{"compound": "C8H4N2", "space_group": "P2_1/c", "method": "PET-OMat-S+D3(BJ) (machine-learned potential)", "volume per atom [Å^3/atom]": 10.9, "measured": "volume 11.77 Å³/atom (293 K, diffraction)"}